DFT results

According to DFT-r2SCAN, orthorhombic CaLaB₂N₂ [Amm2] has an average volume per atom of 13.6 Å³/atom.
According to DFT-r2SCAN, rhombohedral PtCdSn [R-3m] has a formation energy per atom of -0.45 eV/atom.
At the DFT-r2SCAN level, hexagonal YZnSi [P6₃/mmc] shows a density ρ of 5.17 g cm⁻³, an energy relative to competing phases of 8 meV atom⁻¹, an energy of cohesion of 4.14 eV/atom and a DOS at the Fermi level of 0.44 per eV per atom.
According to DFT-r2SCAN, Mg2SnS4 [Cmmm] has an average volume per atom of 20.5 Å³/atom.
According to PBEsol, quasi-harmonic to first order, rock-salt holmium phosphide has a DFT-PBEsol average linear TEC in the range 300–1000 K of 9.4 ppm/°C, an orientationally averaged linear TEC α at room temperature (GGA-PBEsol) of 8.9 ppm/°C and an average Grüneisen parameter at room temperature (PBEsol) of 1.41.
According to r2SCAN+D4, 1T-zirconium(IV) sulfide has a formation energy per atom of -1.80 eV/atom. When it is measured, the formation enthalpy is -577.4 kJ/mol (hexagonal, 298 K).
At the DFT-r2SCAN level, thenardite-type cadmium orthosilicate shows a hole effective mass in the heaviest direction of 4.18 mₑ, a splitting between the top two valence bands at the VBM of 0.12 eV, a smallest vertical gap to the next band up among states near the conduction band edge of 3.57 eV and a minimum splitting between the top two valence bands near the VBM of 0.00 eV.
At the DFT-HSE06 level, monoclinic LiAsTe₂ [Cc] shows a calculated energy gap of 0.64 eV.
According to r2SCAN+rVV10, tetragonal Cu₂FeGaTe₄ [P-4m2] has a density ρ of 6.29 g cm⁻³ and an energy of cohesion of 3.44 eV/atom.
At the a calculation of effective masses (r2SCAN on HSE06+D3's structure, without spin-orbit coupling) level, rhombohedral lanthanum sulfide iodide (LaSI) [R-3m] shows a mean hole effective mass mh* of 0.96 mₑ, a conduction-band density of states effective mass of 3.86 mₑ, a smallest principal value of the conduction-band effective mass tensor of 0.96 mₑ, a m*e along the heaviest axis of 17.88 mₑ, a CB to CB+1 separation ΔE at the CBM k-point of 0.79 eV and a hole DOS mass of 0.91 mₑ.
At the DFT-r2SCAN level, Cu3MgS8 [P21] (wavelength: 633, thickness: 10) shows a lowest plasma energy Ep over electric-field directions of 1.48 eV, an intermediate principal plasma energy normalized to the largest of 0.97, a width of the transparency window above the lowest plasmon of 0.00 eV, a power reflection coefficient at 633 nm of 8 %, a plasmonic quality factor −ε1/ε2 at 633 nm of 0.00 and a L* colour parameter of 44.
At the r2SCAN+rVV10 level, rhombohedral CsGeSbCl₆ [R3m] shows a net magnetization of 0.00 Bohr magnetons per atom.
At the r2SCAN+rVV10 level, rhombohedral Ca₂PCl [R-3m] shows an average volume per atom of 25.0 Å³/atom.
At the DFT-r2SCAN level, monoclinic Cd₅(BO₃)₃F [Cm] shows an average volume per atom of 12.0 Å³/atom. Experiment gives it a volume of 12.13 Å³/atom (293 K, diffraction).
At the r2SCAN, of the electrons alone, at long wavelengths level, ScTaS4 [P2/c] shows a Δn of 0.848 and an index of refraction of 2.981.
According to DFT-r2SCAN, orthorhombic NaScO₂ [Fddd] has an average volume per atom of 11.4 Å³/atom. In experiments on NaScO2 (R-3m), the volume is 11.77 Å³/atom (diffraction).